DFT results

| formula | space group | case | functional | remark | result | measured |
|---|---|---|---|---|---|---|
| Na$_{4}$CdO$_{3}$ | Cc | - | r²SCAN+rVV10 | - | atomic volume 15.6 Å³ per atom | - |
| Y3O4 | C2/c | - | r2SCAN | - | formation energy -3.59 eV per atom | - |
| NiB$_{3}$ | Fmmm | - | r2SCAN | - | atomic volume 7.7 Å³ per atom | - |
| Sc$_{12}$Co$_{7}$B$_{16}$ | P6/mmm | compare: mixture | BEEF-vdW | - | E$_{f}$ (BEEF-vdW) -0.593 eV per atom; σ(ΔE$_{f}$) over the BEEF-vdW ensemble 0.077 eV per atom; ensemble error estimate for the energy with respect to the mixture of competing phases 10 meV per atom; ensemble fraction with E < E(competing-phase mixture) 0.00 % | - |
| ZrB$_{8}$ | P$\bar{3}$m1 | - | r2SCAN | - | formation energy 0.00 eV per atom | - |
| Li$_{23}$Mg$_{6}$V$_{3}$N$_{16}$ (211) | I$\bar{4}$3m | - | r2SCAN | - | surface energy γ 0.77 J/m^2 | - |
| Nb$_{9}$O$_{21}$(AsO$_{4}$) | I$\bar{4}$ | - | r²SCAN+rVV10 | - | calculated energy band gap 2.72 eV | - |
| NbFe4Al8 | I4/mmm | - | r2SCAN | - | bulk modulus K 132 GPa | - |
| NaZnAl$_{2}$N$_{3}$ | Pnnm | - | r2SCAN | - | atomic volume 11.6 Å³ per atom | - |
| CuMoO$_{4}$-III (10$\bar{1}$) | - | - | r2SCAN | - | surface energy γ 0.64 J/m^2 | - |
| ZrFe$_{2}$Cu | R3m | - | r2SCAN | - | atomic volume 14.2 Å³ per atom | - |
| La2NiMnO6 | P-62c | - | r²SCAN+U | - | magnetization M 0.00 μB per atom | La2NiMnO6 (P21/c): net moment 0.495 μB/atom (roughly, at 5 K, from the saturation magnetisation, on a polycrystal) |
| LaRh2 | P6/mmm | - | r2SCAN | the magnetic order is undecided | magnetization M 0.00 μB per atom | - |
| SrBiRuO$_{6}$ | P312 | - | r2SCAN | - | D$_{calc}$ 6.09 g/cm³; decomposition energy ΔE$_{d}$ (compound minus competing phases) 20 meV per atom; energy of cohesion 4.62 eV per atom | - |
| Mg$_{3}$Sb$_{4}$S$_{9}$ (001) | C2/m | - | r²SCAN+rVV10 | - | surface energy γ 0.27 J/m^2 | - |
| Ni$_{3}$O$_{4}$ | Cmmm | start: r²SCAN | spin-polarised G0W0 from r²SCAN | - | E(lowest empty d) − E$_{CBM}$ (G0W0, r2SCAN starting point) 0.00 eV | - |
| Sc$_{2}$RhIr$_{11}$Sn$_{2}$B$_{2}$ (001) | P4mm | - | r2SCAN | - | surface energy γ 1.98 J/m^2 | - |
| BiPO$_{4}$ (100) | P2$_{1}$3 | - | r2SCAN | - | surface energy γ 0.55 J/m^2 | - |
| Rh$_{24}$SiB$_{23}$ | P$\bar{3}$m1 | - | r2SCAN | - | modulus of rigidity 110 GPa; Young's modulus E 293 GPa | - |
| SrCaZrTe$_{4}$ | P2/m | - | r2SCAN | - | magnetization M 0.00 μB per atom | - |
| Ag2MnCO2F6 | C2/m | - | r2SCAN | - | formation energy -1.90 eV per atom | - |
| Li4Lu7HfTa4O23N | P1 | - | r2SCAN | - | D$_{calc}$ 8.31 g/cm³; decomposition energy ΔE$_{d}$ (compound minus competing phases) 29 meV per atom; energy of cohesion 6.94 eV per atom | - |
| CuMn$_{2}$O$_{4}$ | Imma | - | r²SCAN+U | - | bulk modulus K 163 GPa | CuMn2O4 (Fd-3m): bulk modulus 198 GPa |
| Co$_{8}$Ni$_{15}$B$_{6}$ | Fm$\bar{3}$m | - | r2SCAN | - | modulus of rigidity 103 GPa; Young's modulus E 269 GPa | - |